First-principles data

Cd8Zn3HgS2Se10 (space group P1), As substituting for Se (site 4 of 10), 1 in 10 / PBE / length of lattice vector a: 8.180 Å / b lattice parameter: 8.407 Å / cell length c: 11.12 Å / mean distance between the dopant and its 4 nearest neighbours: 2.540 Å / relative variation of the volume per atom: -0.250 %
Al4 C6 Zr3 (space group R3̄m), P_C (next to 6 Zr), doped with 16.7% phosphorus / PBEsol / length of lattice vector a: 3.371 Å / cell length c: 50.73 Å / mean distance between the dopant and its 6 nearest neighbours: 2.607 Å / relative variation of the volume per atom: 6.548 %
B1 calcium telluride / PBEsol / length of lattice vector a: 6.299 Å / ρ: 4.455 g/cm3 / average nearest-neighbor distance: 3.150 Å / average distance from Ca to its 6 nearest neighbors: 3.150 Å [experimental value: a = 6.34 Å (rock-salt, 298 K), density = 4.33 g/cm³ (B1)]
Al1 Sn1 Zr6 (space group Pm3̄) / r2SCAN / length of lattice vector a: 5.590 Å
As1 Ga1 In1 P1 (space group R3m) / PBE / length of lattice vector a: 4.140 Å / cell length c: 20.27 Å / ρ: 4.807 g/cm3 / average nearest-neighbor distance: 2.461 Å / minimum interatomic distance: 2.383 Å
ordered Sn₀.₅Ge₀.₅S₂ (space group I4₁/a), Sb_Ge, 1/10 substitution / PBE+D3(BJ) / length of lattice vector a: 5.156 Å / cell length c: 21.71 Å / mean distance between the dopant and its 4 nearest neighbours: 2.513 Å / relative variation of the volume per atom: 1.034 %
C2 Ge1 Ti1 (space group P6₃mc), In_Ge, 1/8 substitution / LDA / length of lattice vector a: 3.256 Å / cell length c: 10.87 Å / mean distance between the dopant and its 4 nearest neighbours: 2.165 Å / relative variation of the volume per atom: 1.920 %
lead(IV) sulfide (PbS₂) (space group Ibam), In_Pb, 12.5% In-doped, under +1% (100) epitaxial strain / PBEsol / length of lattice vector a: 5.954 Å / b lattice parameter: 6.131 Å / cell length c: 7.536 Å / mean distance between the dopant and its 8 nearest neighbours: 3.019 Å / relative variation of the volume per atom: -0.695 %
HgZnTe2 (space group R3m) / r2SCAN / length of lattice vector a: 4.479 Å / cell length c: 22.04 Å / ρ: 6.780 g/cm3 / average nearest-neighbor distance: 2.700 Å / minimum interatomic distance: 2.643 Å
α-GeTe (space group R3m), I substituting for Te, 1 in 16 / PBEsol / length of lattice vector a: 4.151 Å / cell length c: 10.47 Å / mean distance between the dopant and its 6 nearest neighbours: 3.077 Å / relative variation of the volume per atom: 0.119 %
C1 N1 Nb2 (space group Pmmn) / PBEsol / length of lattice vector a: 3.126 Å / b lattice parameter: 4.397 Å / cell length c: 6.274 Å / ρ: 8.157 g/cm3 / average nearest-neighbor distance: 2.182 Å / minimum interatomic distance: 2.176 Å
magnesium indium sulfide (MgIn₂S₄) (space group I4₁/amd), Se_S, 1/16 substitution / PBEsol / length of lattice vector a: 7.627 Å / cell length c: 10.77 Å / mean distance between the dopant and its 4 nearest neighbours: 2.663 Å / relative variation of the volume per atom: 0.912 %
antiperovskite La₃InC / PBEsol / length of lattice vector a: 5.165 Å [experimental value: a = 5.197 Å]
Laves phase CsBi₂ (space group Fd3̄m) / r2SCAN / length of lattice vector a: 9.790 Å [experimental value: a = 9.76 Å (C15 Cu2Mg type)]
N3 Nb1 Ta2 (space group P3), Pb_Nb (3-fold site), 1/6 substitution / PBEsol / length of lattice vector a: 5.240 Å / cell length c: 5.761 Å / mean distance between the dopant and its 3 nearest neighbours: 2.319 Å / relative variation of the volume per atom: 1.709 %
ordered Ca₂Si₀.₅Ge₀.₅ (space group P4/mmm), P_Ge, 1/4 substitution / PBEsol / length of lattice vector a: 4.997 Å / cell length c: 7.069 Å / mean distance between the dopant and its 8 nearest neighbours: 3.071 Å / relative variation of the volume per atom: -1.894 %
B3 Co1 Mo3 (space group Cmcm), Mn_Co, 1/6 substitution / PBEsol / length of lattice vector a: 3.137 Å / b lattice parameter: 8.403 Å / cell length c: 10.71 Å / mean distance between the dopant and its 4 nearest neighbours: 2.072 Å / relative variation of the volume per atom: 0.262 %
Al1 As1 In1 Sb1 (space group P3m1), Sn_In, 1/9 substitution / PBEsol / length of lattice vector a: 4.335 Å / cell length c: 7.071 Å / mean distance between the dopant and its 4 nearest neighbours: 2.734 Å / relative variation of the volume per atom: 0.555 %
Sn5Ge4Si (space group Cm) / PBEsol / length of lattice vector a: 7.448 Å / b lattice parameter: 4.307 Å / cell length c: 17.84 Å
TiO2 (space group Pnma), Sn substituting for Ti, 1 in 8 / PBE (remark: doubtful) / length of lattice vector a: 6.036 Å / cell length c: 9.136 Å / relative variation of the volume per atom: 2.854 %
Ge2 Ni1 Pt1 (space group Pmc2₁) / PBEsol / length of lattice vector a: 3.557 Å / b lattice parameter: 5.965 Å / cell length c: 5.503 Å / ρ: 11.35 g/cm3 / average nearest-neighbor distance: 2.393 Å / minimum interatomic distance: 2.375 Å
FeCo3PdNi3 (space group P-4m2) / PBEsol / length of lattice vector a: 3.542 Å / cell length c: 7.056 Å / ρ: 9.663 g/cm3 / average nearest-neighbor distance: 2.463 Å / average distance from Pd to its 12 nearest neighbors: 2.534 Å
Pt2GeSi (space group Pm), In substituting for Ge (site 4 of 4), 1 in 8 / r2SCAN / length of lattice vector a: 8.335 Å / b lattice parameter: 3.648 Å / cell length c: 8.396 Å / mean distance between the dopant and its 8 nearest neighbours: 2.774 Å / relative variation of the volume per atom: 1.081 %
famatinite Ga₀.₇₅Al₀.₂₅As / PBEsol / length of lattice vector a: 5.689 Å / cell length c: 11.38 Å
gold(I) iodide (AuI) (space group P4₂/ncm) / PBE+D3(BJ) / length of lattice vector a: 4.262 Å / cell length c: 13.93 Å / ρ: 8.500 g/cm3 / average nearest-neighbor distance: 2.663 Å / average interlayer spacing: 6.965 Å [experimental value: a = 4.355, c = 13.709 Å (295 K, synchrotron powder XRD), density = 8.25 g/cm³ (293 K, pycnometry)]
TaNbWP3 (space group P3m1), Pb substituting for Ta, 1 in 4 / PBE / length of lattice vector a: 3.328 Å / cell length c: 10.05 Å / mean distance between the dopant and its 6 nearest neighbours: 2.720 Å / relative variation of the volume per atom: 3.647 %
S3 Si1 Zn1, isolated sheet / PBEsol / length of lattice vector a: 3.441 Å / average nearest-neighbor distance: 2.300 Å / geometric thickness (center to center of the outermost atoms): 5.951 Å / average distance from Si to its 6 nearest neighbors: 2.362 Å
Al1 Cr4 Cu1 S8 (space group I4̄m2) / PBE / length of lattice vector a: 7.045 Å / cell length c: 9.965 Å
4H-silver, Pb_Ag (site 2 of 2), 1/36 substitution / PBEsol / length of lattice vector a: 2.882 Å / cell length c: 9.422 Å / mean distance between the dopant and its 12 nearest neighbours: 2.938 Å / relative variation of the volume per atom: 1.398 %
Li4InVO6 (space group Cm) / PBEsol / length of lattice vector a: 5.607 Å / b lattice parameter: 9.949 Å / cell length c: 4.973 Å / ρ: 3.466 g/cm3 / average nearest-neighbor distance: 1.812 Å / conventional unit-cell parameter β: 90.39 degrees
Bi1 Sb1 Se1 Te2 (space group R3m) / PBE+D3(BJ) / length of lattice vector a: 4.244 Å / cell length c: 29.51 Å / ρ: 7.196 g/cm3 / average nearest-neighbor distance: 3.018 Å / average interlayer spacing: 9.837 Å
C1 Ge3 Si4 (space group R3m), Sb_Si (site 2 of 2), doped at 1 in 16, biaxially strained by +3% in the (111) plane / PBEsol / length of lattice vector a: 7.624 Å / cell length c: 9.074 Å / average distance from the dopant site to its nearest neighbor: 2.305 Å / relative variation of the volume per atom: 1.013 %